Simulation summary

We ran PBEsol on SnTi2Sr2BaO9 (#156) (remark: doubtful: it includes the strain energy of another functional's geometry) and found that its mixing energy relative to BaSr2Ti3O9 and BaSr2Sn3O9 in the P-3m1 structure is -2.310 meV/atom.
When the (11-20) AlAuLi2As2 surface (#160) (6.4 Å thick film) is calculated with RPBE, the IP is 4.02 eV.
We ran AM05 on Hf_Ti in TiO2 (#87) (1 of 12 replaced) (remark: doubtful: it includes the strain energy of another functional's geometry) and found that its substitutional energy is -1.10 eV.
We ran r2SCAN+D3(BJ)-ATM+SOC on the (010) ordered Hf0.5Ti0.5Si surface (#26) (15.4 Å thick film) and found that its theoretical band gap is 0.00 eV.
When CoFeMo4B4 (#83) is calculated with PBEsol, the theoretical band gap is 0.00 eV.
Experimentally, Cd0.5Zn0.5S0.5Se0.5 (wurtzite, P63mc) has a band gap of 2.43 eV (film, 300 K, optical transmission). When ZnCdSSe (#156) is calculated with HSE06@PBE, the theoretical widest gap in the density of states around EF is 1.563 eV and the theoretical gap between the highest occupied and lowest unoccupied levels is 1.563 eV.
We ran rev-vdW-DF2 on an ultrathin sheet of SbAsO4 (#11) (2L) and found that its IP is 6.67 eV.
We ran PBEsol on Nb6C5N (#162) and found that its mean atomic volume is 10.9 Å³ per atom.
When Nb2TiWO8 (#6) is calculated with PBEsol, the average nearest-neighbor distance around Nb (CN = 6) is 2.040 Å.
When neutral V_Sb (site 2 of 2) in In3AsSb2 (#156) (24-atom supercell, referenced to the pure elements) is calculated with PET-OMAD-S (machine-learned potential), the ΔEf is 2.05 eV.
When the (101) Co2CaAs2 surface (#139) (7.5 Å thick film) is calculated with r2SCAN (remark: doubtful), the vacuum work function is 4.45 eV.
When Co2HfSi (#123) is calculated with PBEsol, the DOS within ~0.2 eV of EF is 0.702 states/eV per atom, the mean Fermi velocity ⟨vF⟩ is 2.917 10⁵ m/s, the polycrystalline shear modulus in the Voigt-Reuss-Hill approximation is 79.95 GPa, the E_VRH is 211.4 GPa, the elastic constant C11 is 276.1 GPa and the elastic constant C12 is 154.2 GPa.